DFT results

* TaTiRu2Co2 (Imm2), -4.5% biaxial strain in the (010) plane, other dimensions held: DFT (PBEsol) density of states within about 0.2 eV of the Fermi level 1.072 states/eV per atom, energy relative to the unstrained cell 116.3 meV/atom, mean in-plane stress, positive in tension -33.53 GPa
* Mo1 Ti1 (Cmmm), uniaxially strained by -0.8% along [010]: SevenNet-l3i5 (machine-learned potential) (remark: without LO-TO splitting) highest zone-center phonon 225 cm-1
* PbSn4S5 (I4/mmm), +1.6% biaxial strain in the (001) plane: HSE06 hybrid DFT calculated smallest direct gap 0.283 eV
* Ba1 Ca1 Cl2 F2 (R3m): SevenNet-l3i5 (machine-learned potential) volume 25.1 Å³/atom
* Cu1 S3 Ta1 (Pnma), (001)-plane biaxial strain: +2.4%: PW91 calculated band gap 0.51 eV [measured: Cu1 S3 Ta1 (Pnma): optical gap = 1.0 eV (roughly, at an unstated temperature, by diffuse reflectance, on a powder)]
* Ga1 In1 S2, atomically thin sheet, +1% equibiaxial in-plane strain: HSEsol (remark: doubtful) ionization potential 6.78 eV
* Hf1 Pt1 S4 (P2/m), -3.6% (100) biaxial strain, out-of-plane dimension fixed: PBE+D3(BJ) lowest optical phonon at the zone centre (negative if imaginary) -87.58 cm⁻¹
* In1 N5 Sc4 (Immm), ε = +2.4% along [001], all other strain components zero: PBE0 calculated band gap 2.27 eV